Cu2ZnGeTe2Se2 (space group P1); mBJ; computed band gap 0.41 eV
rhombohedral RbYIn2F6 (space group R3), at 6 GPa; TASK; computed band gap 4.72 eV
cubic Be3HgTe4 (space group P-43m); hybrid DFT (HSE06); computed band gap 1.77 eV
cubic Ba2IrZnO6 (space group Fm-3m), (001) plane strained biaxially by +2%; SCAN+rVV10 (remark: not the ground state); computed band gap 0.40 eV
orthorhombic H5NBr2 (space group Imm2), at 2 GPa; mBEEF; computed band gap 5.52 eV
monoclinic Zn3PI3 (space group Pm), [100] axis strained by -3.6%, remaining dimensions unchanged; hybrid DFT (HSE06); computed band gap 3.03 eV
Ta3Rh5 (space group Cmmm), +0.8% biaxial strain in the (001) plane; optB88-vdW; computed band gap 0.00 eV
monoclinic Cd3In2GaBi3S3 (space group Cm), lattice parameters set to Cd3In2GaSb3S3 values; r2SCAN+D3(BJ)+SOC; computed band gap 0.00 eV
orthorhombic AgHg2BSe2S2 (space group Pmn21); hybrid DFT (HSE06); computed band gap 1.21 eV
orthorhombic K2PtSe2 (space group Cmc21), lattice parameters set to K2PtS2 values; DFT (LDA); computed band gap 1.01 eV
trigonal Al2BPAs2 (space group P3m1), at 3 GPa; hybrid DFT (HSE06); computed band gap 1.22 eV
InAl4SbAs4 (space group R3m), +0.5% biaxial strain in the (11-20) plane; hybrid DFT (HSE06); computed band gap 1.26 eV
WRhAl (space group P3112); HISS+SOC; computed band gap 0.00 eV
orthorhombic SrHfPt2 (space group Cmmm); rev-vdW-DF2; computed band gap 0.00 eV
monoclinic Cu2InScO4 (space group C2/m); EV93; computed band gap 1.44 eV
cubic LiYRhAs (space group F-43m), lattice parameters set to LiYRhSb values; DFT (r2SCAN); computed band gap 0.00 eV
monoclinic Si2SnGe (space group Cc); hybrid DFT (HSE06); computed band gap 0.94 eV
rhombohedral In5P4As (space group R3m); B1WC; computed band gap 1.01 eV
In4P3Sb (space group Amm2), +1.5% biaxial strain in the (100) plane; r2SCAN+D4; computed band gap 0.00 eV
tetragonal KRb3Pt2H4 (space group P-4m2); r2SCAN+D3(BJ); computed band gap 2.11 eV
orthorhombic Cd2HgBeS4 (space group Pmm2); hybrid DFT (HSE06); computed band gap 1.92 eV
trigonal CsPbIrH6 (space group P3m1); hybrid DFT (HSE06); computed band gap 2.93 eV
Ca3NbO4 (space group P2/c); TM (remark: doubtful: a missing or small moment may come from starting with too little spin, or none); computed band gap 0.00 eV
cubic SrScIr4 (space group F-43m), lattice parameters set to SrYIr4 values; hybrid DFT (HSE06); computed band gap 0.00 eV
tetragonal Rb2TeO2F4 (space group I4/m); hybrid DFT (HSE06); computed band gap 5.42 eV
tetragonal ScPd5Sb (space group P4/mmm), lattice parameters set to ScPd5As values; mBEEF; computed band gap 0.00 eV
tetragonal RbLiSe (space group P4/nmm); SCAN; computed band gap 2.95 eV
monoclinic Sc4Te5Se (space group C2); evGW0@PBEsol; computed band gap 1.52 eV
monteponite (CdO), +1.6% (001) biaxial strain, out-of-plane dimension fixed; hybrid DFT (HSE06) (remark: doubtful); computed band gap 0.77 eV [measured: unstrained CdO (Fm-3m): band gap 0.8 eV]
tetragonal LiZn2InO4 (space group I-42m); DD-RSH-CAM; computed band gap 4.12 eV
Li2BeSnS4 (space group I-4); PBEsol+D3; computed band gap 2.50 eV
trigonal YPd2AlGa2 (space group P-3m1); hybrid DFT (HSE06); computed band gap 0.00 eV